Simulation summary

formula & symmetry & case & functional & remark & result & measured \\
\hline
TbBS3 & Pna21 & - & DFT (r2SCAN) & - & powder SHG coefficient 12.0 pm/V; largest second-harmonic generation d coefficient for all-parallel polarisations 17.8 pm/V; Miller's ratio 0.083 pm/V & - \\
orthorhombic BaSi2 & Pnma & - & DFT (r2SCAN) & - & vib. free energy (50 K) 35 meV atom⁻¹; vib. free energy (100 K) 30 meV atom⁻¹; vib. free energy (200 K) 9 meV atom⁻¹; vib. free energy (298 K) -22 meV atom⁻¹; vib. free energy (600 K) -160 meV atom⁻¹; vib. free energy (1000 K) -400 meV atom⁻¹ & - \\
SrAlB$_{3}$O$_{7}$ & #67 & - & DFT (r2SCAN) & - & frequency of the strongest IR mode 1227 1/cm; integrated molar absorption coefficient of the strongest IR band 2207 km/mol; total infrared intensity 10838 km/mol; highest LO frequency of the IR-active modes 1383 1/cm & - \\
Sr2TiO4 & P21/c & - & DFT (r2SCAN) & - & average volume per atom 15 Å³/atom & Sr2TiO4 (I4/mmm): volume 13.58 Å³/atom (diffraction) \\
K$_{2}$Sn$_{2}$O$_{3}$ & #199 & - & DFT (r2SCAN) & - & average volume per atom 21 Å³/atom & K2Sn2O3 (R-3m): volume 21.28 Å³/atom (diffraction) \\
alpha-P3N5 & C2/c & at 300 K & DFT (r2SCAN) & - & 50% quantile of the κ$_{L}$-weighted phonon frequency distribution for a 100 nm grain size 191 1/cm; 90% quantile of the κ$_{L}$-weighted phonon frequency distribution for a 100 nm grain size 457 1/cm & - \\
CaAl2S4 & Pnma & at 600 K & DFT (r2SCAN) & - & 50% quantile of the κ$_{L}$-weighted phonon frequency distribution for a 100 nm grain size 64 1/cm; 90% quantile of the κ$_{L}$-weighted phonon frequency distribution for a 100 nm grain size 199 1/cm & - \\
MgZrIrIn & #216 & T = 300 K & DFT (r2SCAN) & - & upper cut-off frequency enclosing 50% of the integrated spectral thermal conductivity κ(ω) 60 1/cm; upper cut-off frequency enclosing 90% of the integrated spectral thermal conductivity κ(ω) 122 1/cm & - \\
IrSb$_{3}$ & #204 & - & DFT (r2SCAN) & - & frequency of the strongest IR mode 181 1/cm; integrated molar absorption coefficient of the strongest IR band 197 km/mol; total infrared intensity 847 km/mol; highest LO frequency of the IR-active modes 212 1/cm & - \\
RuIrO$_{4}$ & #109 & - & DFT (r2SCAN) & may be too low, without LO-TO splitting & high-frequency edge of the phonon DOS 738 1/cm & - \\
LaFeTeO6 & P-31c & at 600 K & r²SCAN+U & - & phonon thermal conductivity 3.1 W/m-K; k$_{L}$ (no isotope scattering) 3.1 W/m-K; phonon thermal conductivity κ$_{ph}$ in grains of size 100 nm 2.7 W/m-K; thermal diffusivity of the lattice 1.1 mm²/s; isochoric volumetric heat capacity 2.81 MJ/(m³ K); heat-capacity-weighted anharmonic phonon linewidth as a percentage of frequency 3.2 & - \\
BiInS2 & R-3m & - & r²SCAN+rVV10 & - & closest In–S contact distance 2.60 Å; closest Bi–S contact distance 2.76 Å & - \\
Mg$_{2}$CdZn$_{2}$Te$_{5}$ & #119 & - & r²SCAN+rVV10 and r²SCAN & - & frequency of the strongest IR mode 245 1/cm; integrated molar absorption coefficient of the strongest IR band 585 km/mol; total infrared intensity 1930 km/mol; highest LO frequency of the IR-active modes 302 1/cm & - \\
Nb$_{4}$B$_{3}$C$_{2}$ & #63 & - & DFT (r2SCAN) & - & mean on-site interatomic force constant (IFC) for Nb 288 N/m; mean on-site interatomic force constant (IFC) for B 236 N/m; mean on-site interatomic force constant (IFC) for C 246 N/m & - \\
KNaSi$_{2}$O$_{5}$ & #14 & - & DFT (r2SCAN) & - & potassium phonon band centre 116 1/cm; sodium phonon band centre 203 1/cm; silicon phonon band centre 593 1/cm; oxygen phonon band centre 500 1/cm & - \\
heazlewoodite (Ni$_{3}$S$_{2}$) & - & - & DFT (r2SCAN) & - & formation energy -0.4 eV atom⁻¹ & formation enthalpy -48.5 kcal/mol (heazlewoodite) \\